Within DFT-PBEsol, emplectite BiCuS2 (100) (slab thickness = 15.4 Å) is found to have an average nearest-neighbor distance of 2.358 Å, an extent of the slab's atomic coordinates along the surface normal of 14.04 Å and a minimum atomic pair distance r_min of 2.219 Å.

Experimentally, GeSe (Pnma) has a band gap of 1.26 eV (nanostructure, 4 layers, diffuse reflectance). Within optB88-vdW, a freestanding sheet of rhombohedral GeSe (3 ML) is found to have a calculated bandgap energy of 0.00 eV.

AgCu2Sn (P2_1/m) was studied in PET-OMAD-S (machine-learned potential), where its formation energy from the elements equals 0.01 eV/atom.

O4TiZr (100) (C2/m) (slab thickness = 5.1 Å) was studied in revPBE, where its ionization potential (IP) equals 5.42 eV.

Within DFT (r2SCAN), AlBi2O6Ru (R-3) (remark: doubtful: it includes the strain energy of another functional's geometry) is found to have a formation energy from the elements of -1.69 eV/atom.

A freestanding sheet of BiSb3Se2Te4 (Pm) (1-layer-thick film) was studied in PBE+D3(BJ), where its average nearest-neighbor distance equals 2.975 Å, its z_max − z_min of the atomic positions equals 7.149 Å, its a equals 4.181 Å and its b equals 7.251 Å.

AlAs3In2 (11-20) (P3m1) (slab thickness = 8.4 Å) was studied in PET-OMat-S (machine-learned potential), where its specific surface energy equals 0.48 J/m².

When bulk PtGe (Pnma) is measured, the band gap is 0 eV (a metal, no gap). Within DFT (LDA), the (100) surface of MnP-type PtGe (Pnma) (5.7 Å film) is found to have a calculated bandgap energy of 0.00 eV.

Experiment gives bulk PdTe2 (P-3m1) a band gap of 0 eV (a metal, no gap). Within DFT (LDA), PdTe2 (001) (Pa-3) (slab thickness = 13.3 Å) is found to have a calculated bandgap energy of 0.00 eV.

BiGaIn2Sb2 (Imm2) was studied in DFT-PBEsol, where its lowest Γ-point phonon frequency excluding acoustic modes (imaginary reported as negative) equals 28.99 cm-1.

TiMoN2 (P-3m1) was studied in DFT (LDA) (remark: doubtful: it includes the strain energy of another functional's geometry), where its formation energy from the elements equals -1.40 eV/atom.

Within PET-OMat-S (machine-learned potential), Y2In (P63/mmc) is found to have a formation energy from the elements of -0.40 eV/atom.